DFT results

Compound, Space group, System, experiment, Theory, Theoretical band gap [eV]
Pb₂CuS₃, Immm, -, -, DFT-PBEsol, 0.00
Cu2GeS2Se, Imm2, -1% biaxial strain in the (001) plane, -, DFT-HSE06, 0.81
In₂Al₄P₃As₃, P3m1, -, -, DFT-HSE06, 2.11
Ir₂In₂B, C2/m, -, -, DFT-HSE06, 0.00
Sc₆CoRu₃Ni₂, I4mm, -, -, DFT-PBEsol, 0.00
WSTe, P-3m1, "(0001)-plane biaxial strain: +2.4%, cell clamped out of plane", -, GAM, 0.35
Ti₄Mn, I4/m, -, -, r2SCAN+rVV10, 0.00
NbNi₅, Cmmm, -, -, vdW-DF-cx, 0.00
Cu2SiS3, Cmc21, "+2.25% biaxial strain in the (010) plane, other dimensions held", unstrained Cu2SiS3 (phase not stated): band gap 2.56 eV, HISS, 2.80
Pd₃AgCu₂, P-3m1, shear strain of +3.6% between the [11-20] and [0001] directions, -, DFT-PBEsol, 0.00
Mo, Im-3m, +1.5% uniaxial strain along [001], "unstrained Mo (Im-3m): band gap 0 eV (a metal, no gap)", DFT-r2SCAN, 0.00
Y6In3PN2, C2/m, -, -, DFT-r2SCAN, 0.00
ordered InSb₀.₆As₀.₄, C2, -, "InSb0.6As0.4 (alloy, F-43m): optical gap 0.1 eV (298 K, approximate composition of gap minimum; may be raised by Moss-Burstein shift, optical absorption)", rev-vdW-DF2, 0.00
Be₃ZnTe₄, P-43m, -, -, DD-r2SCANH, 2.91
BiSb₃O₈, C2, -, -, DFT-HSE06, 3.77
CdHgZn2Se4, P3m1, at 2 GPa, -, AM05, 0.23